Calculated properties

In the lab, Ca2ZnN2 (I4/mmm) shows an optical gap of 1.6 eV (roughly, an indirect gap, at 300 K, by diffuse reflectance, on a polycrystal). At the HSE06 level, Ca2ZnN2 [I4/mmm] shows a theoretical band gap of 1.6 eV. According to r²SCAN+rVV10, the (2 1 0) face of WCoP [Pnma] (no spin) has a work function of 4.7 eV. According to HSE06, RbKCu2Se2 [P-3m1] has a theoretical E_g (direct) of 1.27 eV, a theoretical E_g (with SOC) of 1.23 eV, a density of 4.43 g/cm^3 and a ΔE vs. competing phases of 21 meV per atom. At the r²SCAN+U level, CaMoO3 [Pnma] shows a total magnetic moment per atom of 0.0 μB/atom.